PET-OMat-S (machine-learned potential) predicts that Pb on the Sn site (Pb_{Sn}) in C15b MgCu4Sn (site fraction 1/4) has an energy of substitution of 0.6 eV.
r²SCAN+SOC predicts that Sn substituting for Ge in Sc4Ge2O in I4/mmm (1 in 10) (remark: doubtful: it includes the strain energy of another functional's geometry) has an energy of substitution of 0.4 eV.
optB88-vdW predicts that a neutral N interstitial in La2Pt4GeSi3 in P-4m2 (30-atom cell) has an electronic density of states near the Fermi level (within about 0.4 eV) of 0.407 states/eV per atom.
DFT (r2SCAN) gives PuZn2 in Fd-3m, #227 a total magnetic moment per atom of 1.9 μ_B/atom.
DFT (PBEsol) gives Mg5Sn2 in Ibam, #72 an incompressibility of 44 GPa.
DFT (r2SCAN) predicts that Li on the vanadium site (Li_{V}) in tetragonal lanthanum orthovanadate in I41/amd, #141 (site fraction 1/6) has a cell spin magnetic moment of 4 Bohr magnetons and a maximum atom-resolved spin moment of 0.807 Bohr magnetons.
DFT (r2SCAN) predicts that a neutral Ir vacancy (V_{Ir}) in Ti2Ir in I4/mmm, #139 (27-site supercell, μ_Ir at the Ir-rich limit) has a formation energy E_f of 3.0 eV.
PET-OMat-S (machine-learned potential) gives As on the P site (As_{P}) in alpha-BaHfP2O8 (site fraction 1/6) an energy of substitution of 4.1 eV.
SevenNet-0 (machine-learned potential) gives K2CdGeO4 in I-4 (remark: doubtful: it relaxed to a cell whose proportions differ from the given one's by over 8%) a cell volume per atom of 18 Å^3/atom.
PET-OMAD-S (machine-learned potential) predicts that Hg2Zn2SeTe3 in P3m1 has a lowest zone-centre optic mode frequency (negative when imaginary) of 17.81 cm⁻¹.
DFT (r2SCAN) gives TiVGe(001) surface in I4/mmm, #139 (film thickness 20.8 Å) an electronic density of states near the Fermi level (within about 0.2 eV) of 0.662 states/eV per atom.
HISS gives a neutral Ag-on-Y antisite (Ag_{Y}) in Y2AgGe2 in P4/mbm, #127 (30 atoms/cell) an electronic density of states near the Fermi level (within about 0.4 eV) of 0.326 states/eV per atom.
DFT (r2SCAN) gives Ag6Cu in R-3, #148 a ΔEf of 0.1 eV atom⁻¹.
HSE12s predicts that Y2Ni2Ga(100) surface in Immm, #71 (film thickness 8.3 Å) (remark: doubtful: it includes the strain energy of another functional's geometry) has an E_surf of 1.4 J m⁻².
vdW-DF-cx gives a neutral Mg-on-Zn antisite (Mg_{Zn}) in Mg6ZnGa in C2/m, #12 (32 atoms/cell) an electronic density of states near the Fermi level (within about 0.4 eV) of 0.392 states/eV per atom.
DFT (PBEsol) predicts that Mg4NiAu2(10-10) surface in R-3m, #166 (film thickness 6.4 Å) has an E_surf of 1.2 J m⁻².
DFT (r2SCAN) gives Nb on the Bi site (Nb_{Bi}) (next to 3 S) in sulphotsumoite (Bi3Te2S) (site fraction 1/18) (remark: doubtful: it includes the strain energy of another functional's geometry) an energy of substitution of -0.4 eV.
HSE06+D3(BJ) gives ZrW2MoSe7S in Pm, #6 an electronic density of states near the Fermi level (within about 0.4 eV) of 0.157 states/eV per atom.
DFT (PBEsol) predicts that Rb on the Ba site (Rb_{Ba}) in BaMg2AgGa in I4mm, #107 (site fraction 1/5) has an electronic density of states near the Fermi level (within about 0.4 eV) of 0.628 states/eV per atom.
DD-r²SCANH gives bismuth oxyselenide in I4/mmm, #139 a computed width of the largest electronic gap close to EF of 1.238 eV and a computed energy of the lowest unoccupied state relative to the highest occupied state of 1.238 eV.
HSE06+D3(BJ) gives a neutral Te vacancy (V_{Te}) (site 3 of 5) in Hf4TaSe5Te5 in P3m1, #156 (45 atoms/cell) (remark: doubtful: the cells may differ in a second way, such as a distortion that only some of them made, so their differences needn't come from the stated change) an electronic density of states near the Fermi level (within about 0.4 eV) of 0.228 states/eV per atom.
PET-OMAD-S+D3(BJ) (machine-learned potential) gives Ca2ZnNAs(010) surface in P21/m, #11 (film thickness 7.6 Å) an E_surf of 1.4 J m⁻².
MACE-MPA-0 (machine-learned potential) gives BaSiN2 in I-42d, #122 a cell volume per atom of 15 Å^3/atom. In experiments on BaSiN2 (Cmce), the volume is 15.09 Å³/atom (150 K, diffraction).
DFT (r2SCAN) predicts that Ba2MgBi2 in Cmc21 has a lattice parameter a of 5.012 Å, a lattice parameter b of 18.76 Å and a lattice parameter c of 8.641 Å.
DFT (PBEsol) predicts that Zr2Ir2SiGe in Pmn21, #31 has a ΔEf of -1.1 eV atom⁻¹.
DD-PBE0 gives Si on the Se site (Si_{Se}) (site 1 of 3) in Ag3PSe4 in Pmn21, #31 (12.5% Si doping) a computed energy of the lowest unoccupied state relative to the highest occupied state of 0.000 eV.
r²SCAN+rVV10 gives Pt on the Pd site (Pt_{Pd}) in L12 VPd3 (site fraction 1/24) (remark: doubtful: the cells may be in different spin or electronic states, so their differences needn't come from the stated change) an electronic density of states near the Fermi level (within about 0.4 eV) of 0.943 states/eV per atom, a degree of spin polarisation around EF of 54.46 % and a maximum atom-resolved spin moment of 1.694 Bohr magnetons.
hybrid DFT (HSE06) predicts that CsK2Br3 in Immm, #71 has a computed width of the largest electronic gap close to EF of 5.397 eV and a computed energy of the lowest unoccupied state relative to the highest occupied state of 5.397 eV.
DFT (r2SCAN) predicts that Pt5GeP in P4/mmm, #123 has a lattice parameter a of 3.897 Å, a lattice parameter c of 7.057 Å, a ρ of 16.72 g/cm^3, a mean nearest-neighbour distance of 2.519 Å and an average nearest-neighbor distance around Ge (CN = 12) of 2.821 Å.
HISS+SOC predicts that TiIrCuAl(110) surface in F-43m, #216 (film thickness 10.7 Å) has an electronic density of states near the Fermi level (within about 0.2 eV) of 0.436 states/eV per atom.
AM05 gives Zr6RuSe2 in P-62m, #189 a ΔEf of -0.8 eV atom⁻¹.
hybrid DFT (HSE06) gives the (11-20) surface of YScPd4Sn2 in R-3m (11.6 Å film) an electronic density of states near the Fermi level (within about 0.2 eV) of 0.366 states/eV per atom.